First-principles data

[PET-OMat-S (machine-learned potential)] RuPt3Ni4Ge4 (P3m1) (remark: doubtful: it relaxed to a cell whose proportions differ from the given one's by over 8%): shear modulus (Hill average) = 26.76 GPa, Young's modulus (Hill average) = 75.20 GPa, elastic constant C11 = 244.4 GPa, elastic constant C12 = 176.1 GPa, elastic constant C13 = 130.4 GPa, elastic constant C33 = 109.1 GPa
[MACE-MPA-0 (machine-learned potential)] Sn2Si5C (P3m1): shear modulus (Hill average) = 17.92 GPa, Young's modulus (Hill average) = 49.27 GPa, elastic constant C11 = 74.69 GPa, elastic constant C12 = 46.20 GPa, elastic constant C13 = 64.71 GPa, elastic constant C33 = 133.9 GPa
[optB88-vdW] orthorhombic CdTe (cadmium(II) telluride) (Pnma): shear modulus (Hill average) = 9.35 GPa, Young's modulus (Hill average) = 24.26 GPa, Poisson's ratio (Hill average) = 0.297, longitudinal speed of sound in a polycrystal = 2.358 km/s, transverse speed of sound in a polycrystal = 1.266 km/s [expt.: CdTe (F-43m): shear modulus = 13.9 GPa (polycrystal); CdTe (zincblende, F-43m): Young's modulus = 37 GPa, Poisson's ratio = 0.41, longitudinal speed of sound = 3.4 km/s (300 K), transverse speed of sound = 1.7 km/s (300 K)]
[MACE-MPA-0 (machine-learned potential)] tetragonal Cu2SiTe4 (I-42m): shear modulus (Hill average) = 8.50 GPa, Young's modulus (Hill average) = 22.91 GPa, elastic constant C11 = 31.05 GPa, elastic constant C12 = 22.05 GPa, elastic constant C13 = 21.26 GPa, elastic constant C33 = 34.57 GPa
[GGA-PBEsol] orthorhombic RhSbS (Pmn21), constrained to the RhAsS lattice: shear modulus (Hill average) = 77.86 GPa, Young's modulus (Hill average) = 211.1 GPa, Poisson's ratio (Hill average) = 0.356, longitudinal speed of sound in a polycrystal = 6.343 km/s, transverse speed of sound in a polycrystal = 3.003 km/s, elastic Debye temperature = 395.5 K
[GGA-PBEsol] trigonal IrCdCsCl6 (P312): shear modulus (Hill average) = 6.91 GPa, Young's modulus (Hill average) = 18.42 GPa, elastic constant C11 = 35.08 GPa, elastic constant C12 = 18.53 GPa, elastic constant C13 = 11.49 GPa
[SevenNet-0 (machine-learned potential)] tetragonal In2Sc6CN (P4/mmm): shear modulus (Hill average) = 42.93 GPa, Young's modulus (Hill average) = 112.3 GPa, elastic constant C11 = 187.6 GPa, elastic constant C12 = 55.62 GPa, elastic constant C13 = 54.56 GPa, elastic constant C33 = 173.9 GPa
[PET-OMat-S (machine-learned potential)] monoclinic Sr2Sb2O7 (strontium pyroantimonate) (C2/m): shear modulus (Hill average) = 21.46 GPa, Young's modulus (Hill average) = 58.52 GPa, Poisson's ratio (Hill average) = 0.364, longitudinal speed of sound in a polycrystal = 4.821 km/s, transverse speed of sound in a polycrystal = 2.230 km/s, elastic Debye temperature = 282.4 K
[PET-MAD-S 1.6 (machine-learned potential)] Pb2HgSe2Te (Cm): shear modulus (Hill average) = 11.64 GPa, Young's modulus (Hill average) = 29.53 GPa, Poisson's ratio (Hill average) = 0.269, longitudinal speed of sound in a polycrystal = 2.167 km/s, transverse speed of sound in a polycrystal = 1.218 km/s, elastic Debye temperature = 127.4 K
[PET-OMat-S (machine-learned potential)] Zr6WSb2 (P-62m): shear modulus (Hill average) = 43.01 GPa, Young's modulus (Hill average) = 114.0 GPa, elastic constant C11 = 162.3 GPa, elastic constant C12 = 86.27 GPa, elastic constant C13 = 86.24 GPa, elastic constant C33 = 136.9 GPa
[PET-OMat-S (machine-learned potential)] Pb3Cd2Se2Te3 (R3m): shear modulus (Hill average) = 15.06 GPa, Young's modulus (Hill average) = 40.58 GPa, elastic constant C11 = 63.36 GPa, elastic constant C12 = 35.51 GPa, elastic constant C13 = 34.59 GPa, elastic constant C33 = 62.85 GPa
[MACE-MPA-0 (machine-learned potential)] monoclinic La2Hf2O7 (LHO) (C2/m): shear modulus (Hill average) = 25.70 GPa, Young's modulus (Hill average) = 70.71 GPa, Poisson's ratio (Hill average) = 0.376, longitudinal speed of sound in a polycrystal = 4.584 km/s, transverse speed of sound in a polycrystal = 2.046 km/s, elastic Debye temperature = 260.5 K
[EAM (force field)] monoclinic Pd5Ni2 (C2/m): shear modulus (Hill average) = 50.01 GPa, Young's modulus (Hill average) = 137.3 GPa, Poisson's ratio (Hill average) = 0.373, longitudinal speed of sound in a polycrystal = 4.714 km/s, transverse speed of sound in a polycrystal = 2.124 km/s, elastic Debye temperature = 296.6 K
[MACE-MPA-0 (machine-learned potential)] Mg3SnSSe3 (Cm): shear modulus (Hill average) = 29.62 GPa, Young's modulus (Hill average) = 75.36 GPa, Poisson's ratio (Hill average) = 0.272, longitudinal speed of sound in a polycrystal = 4.682 km/s, transverse speed of sound in a polycrystal = 2.619 km/s, elastic Debye temperature = 309.1 K
[PET-OMat-S (machine-learned potential)] Co2AsO6 (P-31m): shear modulus (Hill average) = 112.7 GPa, Young's modulus (Hill average) = 286.1 GPa, elastic constant C11 = 359.7 GPa, elastic constant C12 = 133.0 GPa, elastic constant C13 = 141.5 GPa, elastic constant C33 = 310.5 GPa
[GGA-PBEsol] trigonal Zn4Cd2Se3Te3 (P3m1): shear modulus (Hill average) = 20.22 GPa, Young's modulus (Hill average) = 53.69 GPa, elastic constant C11 = 81.44 GPa, elastic constant C12 = 37.25 GPa, elastic constant C13 = 34.06 GPa, elastic constant C33 = 93.90 GPa
[PET-OMat-S (machine-learned potential)] tetragonal AuPd5 (P4/mmm): shear modulus (Hill average) = 36.15 GPa, Young's modulus (Hill average) = 100.7 GPa, elastic constant C11 = 223.3 GPa, elastic constant C12 = 101.6 GPa, elastic constant C13 = 145.5 GPa, elastic constant C33 = 177.1 GPa
[EAM (force field)] L12 FeNi3: shear modulus (Hill average) = 157.5 GPa, Young's modulus (Hill average) = 401.8 GPa, elastic constant C11 = 412.1 GPa, elastic constant C12 = 241.6 GPa, elastic constant C44 = 237.4 GPa, Poisson's ratio (Hill average) = 0.276 [expt.: C11 = 246 GPa (298 K), C12 = 153.8 GPa (rectangular parallelepiped resonance), C44 = 124 GPa (298 K)]
[r²SCAN] Sr3Mg2Ag2As4 (P-3m1): shear modulus (Hill average) = 37.28 GPa, Young's modulus (Hill average) = 91.14 GPa, elastic constant C11 = 120.6 GPa, elastic constant C12 = 39.99 GPa, elastic constant C13 = 25.45 GPa
[MACE-MPA-0 (machine-learned potential)] orthorhombic Ni2CuSrF8 (Cmmm): shear modulus (Hill average) = 26.78 GPa, Young's modulus (Hill average) = 70.49 GPa, Poisson's ratio (Hill average) = 0.316, longitudinal speed of sound in a polycrystal = 4.874 km/s, transverse speed of sound in a polycrystal = 2.528 km/s, elastic Debye temperature = 350.5 K
[PET-OMAD-S (machine-learned potential)] trigonal PtSbSe (P3m1): shear modulus (Hill average) = 21.18 GPa, Young's modulus (Hill average) = 57.71 GPa, energy relative to the P213 structure = 53.26 meV/atom, Poisson's ratio (Hill average) = 0.362, longitudinal speed of sound in a polycrystal = 3.109 km/s, transverse speed of sound in a polycrystal = 1.444 km/s
[PET-OMAD-S (machine-learned potential)] monoclinic Zn2CdMg3S6 (Cm): shear modulus (Hill average) = 20.44 GPa, Young's modulus (Hill average) = 55.26 GPa, Poisson's ratio (Hill average) = 0.352, longitudinal speed of sound in a polycrystal = 5.258 km/s, transverse speed of sound in a polycrystal = 2.514 km/s, elastic Debye temperature = 301.5 K
[EAM (force field)] tetragonal W8Cu (I4/mmm): shear modulus (Hill average) = 140.4 GPa, Young's modulus (Hill average) = 358.2 GPa, elastic constant C11 = 430.4 GPa, elastic constant C12 = 180.4 GPa, elastic constant C13 = 177.9 GPa, elastic constant C33 = 461.5 GPa
[GGA-PBEsol] cubic ZnCa2Ge (Fm-3m): shear modulus (Hill average) = 33.06 GPa, Young's modulus (Hill average) = 79.20 GPa, elastic constant C11 = 76.77 GPa, elastic constant C12 = 27.14 GPa, elastic constant C44 = 40.06 GPa, Poisson's ratio (Hill average) = 0.198